Formula	Symmetry	Case	Method	Average volume per atom [Å³/atom]	expt.
trigonal SiC (silicon carbide)	No. 156	-	MS-B86bl	10.5	SiC (R3m): volume = 10.33 Å³/atom (diffraction)
cubic TiTaCr₄	No. 216	+1% (110) biaxial strain	DFT-PBEsol	13.3	-